Calculated properties

| formula | method | lattice parameter a [Å] | experiment |
|---|---|---|---|
| CsCl-type CsAu | DFT-LDA | 4.046 | a = 4.258 Å (293 K, diffraction) |